First-principles data

crystal & space group & case & theory & remark & calculated band gap Eg [eV] & lab value \\
\hline
Ca3MgIn & Cmcm & (001) surface, 10.9 Å film & mBEEF & - & 0.00 & - \\
WRh2 & Pnma & (010) surface, 6.5 Å film & WC & - & 0.00 & - \\
AgCrP2S6 & P2/c, #13 & - & HSE06 & not the ground state & 2.05 & optical gap 1.32 eV (300 K, absorption onset from transmission and reflection) \\
MgPb3S4 (11-20) & R-3m, #166 & 8.1 Å thick & LDA & - & 1.56 & - \\
Ba2AuN & R-3m, #166 & - & r²SCAN+D4 & - & 0.75 & - \\
GeSi2O6 & C2/c & (010) surface, 11.1 Å film & HSE06 & - & 4.59 & - \\
Zr3RhCo2Ga3 & - & (10-10)-oriented film, about 12 Å thick, orientation given in the ordered crystal's axes, with manganese in place of the outermost cobalt & HSE06 & - & 0.00 & - \\
PdPtNi3 & Pm & - & HSE06 & - & 0.00 & - \\
BaSe2S (100) & P-42_1m, #113 & 10.6 Å thick & HSE03 & - & 1.77 & - \\
Pt4AgZn5 (101) & P4/mmm, #123 & 8.4 Å thick & HSE06 & - & 0.00 & - \\
Ca3RhGa3Ge2 (10-10) & P-62m, #189 & 17.8 Å thick & r2SCAN & - & 0.00 & - \\
LaRhPdSbAs & - & (100)-oriented film, about 9 Å thick, orientation given in the ordered crystal's axes, with nickel in place of the outermost rhodium & HSE06 & - & 0.00 & - \\
MoPt (101) & P4/mmm, #123 & 6.8 Å thick & LDA & - & 0.00 & - \\
Y3Sb2S (10-10) & P-3m1, #164 & 14.4 Å thick & HSE03 & - & 0.00 & - \\
Si4C3Ge (110) & Pmc2_1, #26 & 8.6 Å thick & HSE12 & - & 1.85 & - \\
PtCo2Ru2Al5 & C2/m, #12 & - & r2SCAN & - & 0.00 & - \\
kermesite (Sb2OS2) & P-1, #2 & - & r²SCAN+D3(BJ) & - & 1.47 & - \\
CaMgPd & - & (100) film, about 14 Å thick, with Sn for the outermost Mg & HSE06 & - & 0.00 & - \\
Mg3La2Co2 & C2/m, #12 & - & PBEsol+DMFT & - & 0.00 & - \\
Ag2RhI6 & R-3 & - & HISS+SOC & - & 0.00 & - \\
Ba2HfS2Se2 & I4/mmm & (100) surface, 12.3 Å film & HSE06 & - & 1.50 & - \\
Hf2PSe2 & R-3m, #166 & - & LDA & - & 0.00 & - \\
LaO & - & (110)-oriented film, thickness ~10 Å, Lu replacing the outermost La atoms & HSE06 & - & 0.00 & - \\
Ba2AgIn2 & C2/m, #12 & - & HSE06 & - & 0.00 & - \\